Computed values

Within r2SCAN+U, U₂O₆H (C2/m, monoclinic) is found to have a calculated least direct gap of 1.44 eV. Within r2SCAN+rVV10, TaKN₂ (I-42d, tetragonal) is found to have a calculated least direct gap of 3.06 eV. When TaKN2 (Pbca) is measured, the band gap is 2.5 eV (powder, diffuse reflectance). Within r2SCAN+U, CrSmCaO₄ (Cmc2₁, orthorhombic) (remark: 4f levels left out) is found to have a calculated least direct gap of 3.26 eV. Within hybrid DFT (HSE06), Cu₂K₃O₄ (Cmcm, orthorhombic) is found to have a calculated least direct gap of 2.26 eV and a density of 3.40 g/cm³. NaY(CO3)2 (Pmc21) was studied in DFT (r2SCAN), where its calculated least direct gap equals 5.49 eV. Within r2SCAN+U, Ni₂Tl₃Cs₄F₁₁ (I4/mmm, tetragonal) is found to have a calculated least direct gap of 3.89 eV. CsPF6 (Pa-3) was studied in r2SCAN0, where its calculated least direct gap equals 11.54 eV, its density equals 3.47 g/cm³ and its energy above competing phases equals -246 meV/atom. Li₄Br₃Cl (R-3m, rhombohedral) was studied in r2SCANh, where its calculated least direct gap equals 6.52 eV, its density equals 3.21 g/cm³ and its energy above competing phases equals 13 meV/atom.